Computed values

[MACE-MPA-0+D3(BJ) (machine-learned potential)] α-PbO (P4/nmm): volume = 21 Å³/atom; vs experiment: volume = 19.67 Å³/atom (182 K, diffraction)
[PBE+D3(BJ)] rock-salt lanthanum mononitride, biaxial ε∥ = +1%, (001) plane: volume = 19 Å³/atom; vs experiment: unstrained LaN (Fm-3m): volume = 18.30 Å³/atom (diffraction)